Calculated properties

PBEsol gives GdYCuO4 (Cmcm) an electronic DOS in a window of about ±0.4 eV centered on the Fermi energy of 0.135 states/eV per atom, an electron spin polarization in an energy window around E$_{F}$ of 14.86 % and a largest on-site spin moment of 6.841 Bohr magnetons.

r²SCAN gives lead substituting for indium (PbIn) (site 2 of 2) in Y$_{9}$In$_{3}$N$_{2}$ (P-3m1) (substitution level 1/6) an electronic DOS in a window of about ±0.4 eV centered on the Fermi energy of 0.724 states/eV per atom.

BLYP+D3(BJ) gives Ga$_{2}$AlInP$_{3}$As (Cm) a volume of 23 Å³/atom.

r²SCAN gives a sheet of Hf2PSe2 (R-3m) (1 layer) (remark: doubtful: it includes the strain energy of another functional's geometry) an E$_{form}$ of -1.5 eV/atom.

HSE06 predicts that yttrium substituting for scandium (YSc) in Sc$_{3}$Pt$_{3}$CuGe$_{2}$ (P31m) (substitution level 1/9) has an energy of substitution of 0.0 eV.

r²SCAN predicts that Al$_{10}$As$_{8}$BiP (P-4) has an E$_{form}$ of -0.6 eV/atom.

r²SCAN gives the (100) surface of LaPtAuAl5 (Imm2) (8.3 Å film) an average nearest-neighbor distance of 2.573 angstrom, a z$_{max}$ − z$_{min}$ of the slab's atomic positions of 6.343 angstrom and a minimum nearest-neighbour distance of 2.392 angstrom.

PBEsol+SOC gives Ca$_{3}$FeN$_{3}$ (Cmcm) a total magnetic moment per atom of 0.3 μB per atom.

HSE06 gives molybdenum substituting for rhodium (MoRh) (4-fold site) in MnRh$_{5}$Se$_{8}$ (I-4m2) (substitution level 1/10) (remark: doubtful) a total spin moment per cell of 6.853 Bohr magnetons and a largest on-site spin moment of 4.238 Bohr magnetons.

PBEsol gives a neutral missing calcium atom (VCa) in CaYAuAg (F-43m) (32-site supercell, all Δμ = 0 relative to the elemental phases) a ΔE$_{f}$ of 2.2 eV.

In the lab, Ba2BiNbO6 (double perovskite, R-3) shows a band gap of 2.8 eV (film, 300 K, UV-vis-NIR absorption). HSE06 predicts that Ba$_{2}$BiNbO$_{6}$ (C2/c) has a calculated widest gap in the density of states around E$_{F}$ of 3.294 eV and a calculated E$_{LUMO}$ − E$_{HOMO}$ of 3.294 eV.

PBEsol gives a BaRhO$_{6}$I(11-20) slab (P312) (film 7.9 angstroms in thickness) a surface energy γ of 0.9 J/m2.

PBEsol gives HfZrPt2Pd4 (P4/mmm) an electronic DOS in a window of about ±0.4 eV centered on the Fermi energy of 0.425 states/eV per atom and a HfPtPd$_{2}$–ZrPtPd$_{2}$ mixing energy (P4/mmm endmembers as reference) of 1.108 meV atom⁻¹.

PBEsol predicts that iron substituting for iridium (FeIr) in Mg$_{2}$IrInO$_{6}$ (R3) (substitution level 1/4) (remark: not the ground state; doubtful: the cell isn't fully relaxed) has a total spin moment per cell of 9 Bohr magnetons and a largest on-site spin moment of 2.157 Bohr magnetons.

r²SCAN gives a ScCr$_{2}$Ga$_{4}$(101) slab (I4/mmm) (film 11.8 angstroms in thickness) (remark: doubtful: the cells may be in different spin or electronic states, so their differences needn't come from the stated change) a largest on-site spin moment of 3.478 Bohr magnetons.

r2SCAN+SOC predicts that Sc$_{2}$NbSi$_{2}$ (P4/mbm) has an electronic DOS in a window of about ±0.4 eV centered on the Fermi energy of 0.757 states/eV per atom.